Calculated properties

[GGA-PBEsol] ScTaO4 (scandium tantalate) (I-4m2, No. 119), +1.5% uniaxial strain along [100]: volume = 13.2 Å³ per atom
[MACE-MPA-0 (machine-learned potential)] Ni9Pt2Pd (P4/mmm): volume = 12.2 Å³ per atom
[r²SCAN] γ-C2S, -4.5% biaxial strain in the (001) plane: volume = 13.0 Å³ per atom [experiment: unstrained Ca2SiO4 (Pnma): volume 13.72 Å³/atom (diffraction)]
[AM05] rutile stannic oxide (P42/mnm, No. 136), +1% biaxial strain in the (110) plane: volume = 12.4 Å³ per atom [experiment: unstrained SnO2 (P42/mnm): volume 11.92 Å³/atom (diffraction)]
[GGA-PBE] VNbC (P3m1, No. 156): volume = 12.6 Å³ per atom
[PET-OMAD-S (machine-learned potential)] GeSi2N4 (Pm, No. 6), +1.2% biaxial strain in the (100) plane: volume = 11.3 Å³ per atom
[EAM (force field)] CuPt2Co5 (P3m1, No. 156): volume = 12.0 Å³ per atom
[DFT-LDA] Ga2In2Sb3As (Pmm2, No. 25): volume = 29.3 Å³ per atom
[PW91] YP2 (P6/mmm, No. 191): volume = 19.0 Å³ per atom
[r²SCAN] wurtzite boron nitride: volume = 5.9 Å³ per atom [experiment: BN (F-43m): volume 5.91 Å³/atom (diffraction)]
[PET-OMat-S (machine-learned potential)] PbLaNi2S6 (Fm-3m): volume = 19.0 Å³ per atom
[GGA-PBE] GeNbO4 (R-3m, No. 166): volume = 10.3 Å³ per atom